W2MoCrN4 (P-3m1, no. 164), S on the N site (next to 3 Cr and 3 W), 1/16 substitution; PBEsol (remark: doubtful); lattice constant a: 2.848 Å; lattice constant c: 11.13 Å; mean distance from the doped site to its 6 nearest neighbours: 2.270 Å; change in volume per atom: 2.694 %
AgAu2 (Immm), (010) surface, 6.1 Å film; WC; work function: 4.9 eV
Ge2Si (Imma); r2SCAN; lattice constant a: 3.953 Å; lattice constant b: 3.955 Å; lattice constant c: 16.75 Å; density: 4.396 g/cm³; mean distance to the nearest neighbour: 2.409 Å; shortest distance between two atoms other than H: 2.377 Å
rock-salt PbTe (Fm-3m), (001) surface, 13.1 Å film; PBE; calculated band gap: 1.1 eV; vs lab value: bulk PbTe (rock salt, Fm-3m): band gap = 0.19 eV (4 K, earlier experiment)
(0 1 0) InAl3N4 surface (Cm, no. 8), 4.8 Å thick film; LDA; electron affinity: 4.4 eV
ZnCdSi2Bi4 (I-4); PW91 (remark: doubtful: it includes the strain energy of another functional's geometry); energy of mixing from CdSiBi2 and ZnSiBi2 in the I-42d structure: 5.336 meV/atom
TiSnTaS6 (P3m1, no. 156), neutral interstitial Ti, 36 atoms/cell; PBEsol; density of states within about 0.4 eV of the Fermi level: 0.444 states/eV per atom
Sn4Si3GeO16 (Imm2, no. 44), neutral O vacancy (site 5 of 8), 24-atom supercell, elemental reference states; MACE-MPA-0 (machine-learned potential); formation energy: 4.1 eV
β-Mn2V2O7, In on the Mn site, 1/6 substitution; PBE+U (remark: not the ground state); net spin moment of the cell: 26 μB; largest spin moment on one atom: 4.573 μB
GaSnTe2 (P4/mmm); rev-vdW-DF2; density of states within about 0.2 eV of the Fermi level: 0.547 states/eV per atom; mean Fermi velocity: 5.990 10⁵ m/s
Sn2GeSi (P-4m2); LAK; elastic constant C13: 34.78 GPa; elastic constant C33: 92.80 GPa; elastic constant C44: 48.67 GPa; Poisson's ratio (Hill average): 0.205; Vickers hardness (empirical estimate): 5.982 GPa
(0 1 0) Ge2STe surface (Cm, no. 8), 6.0 Å thick film; HSE06@PBE; calculated band gap: 1.2 eV